When BaV3O8 (space group P-1) is calculated with r2SCAN+U, the elastic constant (C11) is 134 GPa, the elastic constant (C12) is 30.0 GPa, the elastic constant (C13) is 32.7 GPa, the elastic constant (C22) is 122 GPa, the elastic constant (C23) is 32.2 GPa and the elastic constant (C33) is 58.9 GPa.

When Ca1 Cu10 Hf1 (space group Pmmm) is calculated with r²SCAN, the unscreened plasma energy of free electrons is 5.13 eV, the least unscreened plasma energy over polarisations is 3.86 eV, the lowest plasmon is 8.19 eV, the plasmonic quality −ε1/ε2 at 633 nm is 0.84, the sunlight absorbed by an opaque piece is 28 % and the daylight through a 10 nm film is 36 %.

We ran r²SCAN on V4As3 (space group C2/m) and found that its elastic constant (C11) is 278 GPa, its elastic constant (C12) is 66.0 GPa, its elastic constant (C13) is 59.1 GPa, its elastic constant (C22) is 162 GPa, its elastic constant (C23) is 49.5 GPa and its elastic constant (C33) is 210 GPa.

We ran r²SCAN on Pt1 Se3 Y4 (space group I4/mmm) and found that its interband ε2 (3 eV) is 8.1 and its interband ε2 (5 eV) is 6.1.

We ran r2SCAN+rVV10 on Mo1 Se2 Te4 W2 (space group P3m1) and found that its gap slope with pressure is 47.3 meV/GPa, its calculated gap slope with log volume is -1.51 eV, its calculated least direct gap slope with log volume is -1.51 eV and its hydrostatic bulk modulus is 31.9 GPa.

When TlAg3TiTe4 (space group P-43m) is calculated with r2SCAN shifted to the HSE06 gap+SOC, the direct absorption at 589 nm is 1.4 per μm and the efficiency of an ideal solar cell 0.5 μm thick by direct absorption is 16.1 %.

We ran r2SCAN+rVV10 on C14H28MnN6O4S2 (space group P-1) and found that its electron density of states mass is 4.6 m_e, its effective density of conduction states at 300 K is 2.4e+20 per cm³, its distance to the next conduction band of its spin is 0.00 eV, its distance to the conduction bottom of the other spin is 0.11 eV, its hole density of states mass is 13 m_e and its effective density of valence states at 300 K is 1.1e+21 per cm³.

When In2 Y1 Zr1 (space group P4/mmm) is calculated with r²SCAN (remark: metallic, and in good metals electrons carry most of the heat), the bulk over shear modulus is 1.98, the longitudinal sound speed is 4.29 km/s, the transverse sound speed is 2.36 km/s, the mean sound speed is 2.63 km/s, the Debye temperature is 272 K and the minimum lattice thermal conductivity is 0.60 W/(m K).

When Rh3 Sr3 Zn1 (space group Cmcm) is calculated with r²SCAN, the width of hyperbolic range is 0.00 eV and the mean interband ε2 from 800 to 2500 nm is 28.

We ran r2SCAN+U on Cs1 F6 Na1 Np1 (space group P-31c) and found that its other spins edge below the valence band top is 2.66 eV and its other spins edge above the conduction band bottom is 0.25 eV.

When Cr1 Pt2 Rh1 (space group P4/mmm) is calculated with r²SCAN (remark: metallic, and in good metals electrons carry most of the heat), the bulk over shear modulus is 1.91, the longitudinal sound speed is 5.04 km/s, the transverse sound speed is 2.80 km/s, the mean sound speed is 3.12 km/s, the Debye temperature is 382 K and the minimum lattice thermal conductivity is 1.0 W/(m K).

We ran r²SCAN on Mg5 Pd6 Pt1 (space group Immm) and found that its colour CIELAB (L*) is 82, its colour CIELAB (a*) is 1, its colour CIELAB (b*) is 4 and its colour CIELAB (C*) is 4.

When Cr1 Sb2 Zr6 (space group P-62m) is calculated with r²SCAN (remark: With all its spins parallel, the crystal lies 0.56 meV per spin above this order in r2SCAN, which is far less than in the model. So its spins don't follow the model, and none of these values can be relied on), the mean spins with what they induce (Cr) is 2.48 μB.

We ran r²SCAN on Ca24 Sr5 (space group I-43m) and found that its calculated band gap is 0.00 eV.

When Ga4 Ir3 Pd1 Sr2 (space group P-4m2) is calculated with r²SCAN, the plasma frequency is 3.70 eV, the rms Fermi velocity is 5.14 ×10⁵ m/s, the resistivity times mean free path is 19.3 ×10⁻¹⁶ Ω m², the lowest plasma frequency is 3.07 eV, the highest plasma frequency is 3.97 eV and the resistivity times mean free path along best axis is 16.5 ×10⁻¹⁶ Ω m².

When Fe2 K2 Np1 O6 (space group Cm) is calculated with r2SCAN+U, the electrons per atom (filled shells, K 3p) is 6.0, the band centre from the valence band top (filled shells, K 3p) is -13.57 eV, the electrons per atom (filled shells, Fe 3d) is 6.1, the band centre from the valence band top (filled shells, Fe 3d) is -3.53 eV, the electrons per atom (filled shells, Np 6d) is 1.7 and the band centre from the valence band top (filled shells, Np 6d) is -4.82 eV.

As measured, CuC2O4·3H2O (Pcca) has a volume of 10.57 Å³/atom (294 K, diffraction). When CuC2O4·3H2O (space group Pcca) is calculated with r2SCAN+U+rVV10, the volume is 9.5 Å³/atom.

When Co3 Cu1 F12 Tl2 (space group P1) is calculated with r2SCAN+U, the mean Bader basin volume (Tl) is 34.4 Å³, the mean Bader basin volume (Cu) is 8.7 Å³, the mean Bader basin volume (Co) is 7.8 Å³ and the mean Bader basin volume (F) is 14.3 Å³.

When the 193Ir Mössbauer spectrum of Ir1 Pt5 Zr2 (space group Pbam) is calculated with r²SCAN, the isomer shift against Ir metal (Ir) is -0.10 mm/s.

When Au1 Ca1 La1 Pt1 (space group Amm2) is calculated with r²SCAN, the calculated band gap is 0.00 eV.

When O6 Te1 Tl6 (space group R-3) is calculated with r²SCAN, the hole mass (in the ab plane) is 2.4 m_e and the hole mass (along c) is 1.4 m_e.

We ran r2SCAN+U on C6 Fe1 K1 Li3 O12 (space group C2/c) and found that its mean electron mass is 9.00 m_e.

When Co1 Fe1 (space group P-3m1) is calculated with r²SCAN, the electrons per atom (filled shells, Fe 3d) is 6.7, the band centre from the Fermi level (filled shells, Fe 3d) is -3.19 eV, the electrons per atom (filled shells, Co 3d) is 7.8 and the band centre from the Fermi level (filled shells, Co 3d) is -2.98 eV.

When Ag2 Au1 Ga1 (space group Pnma) is calculated with r²SCAN, the nearest neighbours (Au–Ga) is 2.56 Å and the nearest neighbours (Ag–Ga) is 2.77 Å.

When C10 Eu1 (space group Im-3) is calculated with r²SCAN, the site moments (Eu) is 6.86 μB.

When Ba2 In4 Pd3 Rh1 (space group P-4m2) is calculated with r²SCAN, the interband ε2 (0.5 eV) is 89, the interband ε2 (0.75 eV) is 46, the interband ε2 (1 eV) is 36, the interband ε2 (1.25 eV) is 26, the interband ε2 (1.5 eV) is 19 and the interband ε2 (2 eV) is 11.

When Tl4PuSe4 (space group C2/m) is calculated with r2SCAN+rVV10 shifted to the HSE06 gap, the calculated onset above band gap is 0.53 eV, the onset of direct absorption at 10 per μm is 1.76 eV, the direct absorption at 589 nm is 9.1 per μm and the efficiency of an ideal solar cell 0.5 μm thick by direct absorption is 10.7 %.

We ran r2SCAN+U on NiSnO3 (nickel stannate) (space group R-3) and found that its elastic constant (C11) is 322 GPa, its elastic constant (C12) is 157 GPa, its elastic constant (C13) is 114 GPa, its elastic constant (C33) is 256 GPa, its elastic constant (C44) is 80.7 GPa and its elastic constant (C14) is 3.5 GPa.

We ran r2SCAN+U on double perovskite Ca2CrSbO6 and found that its gap slope with pressure is 19.2 meV/GPa, its calculated gap slope with log volume is -3.39 eV, its calculated least direct gap slope with log volume is -3.41 eV, its log moment slope with log volume is 0.13 and its hydrostatic bulk modulus is 177 GPa.

When Au1 In3 Pd1 Sc3 (space group P-6) is calculated with r²SCAN, the permittivity at 633 nm (ε1) is -4.0 and the permittivity at 633 nm (ε2) is 18.

We ran r²SCAN on B2 Cr1 Ta1 (space group Amm2) and found that its unscreened plasma energy of free electrons is 4.93 eV, its least unscreened plasma energy over polarisations is 4.33 eV, its lowest plasmon is 23.65 eV, its sunlight absorbed by an opaque piece is 44 %, its daylight through a 10 nm film is 24 % and its width of hyperbolic range is 0.00 eV.

We ran r²SCAN on AcCoN3 (space group C2/m) and found that its mean electron mass is 1.70 m_e.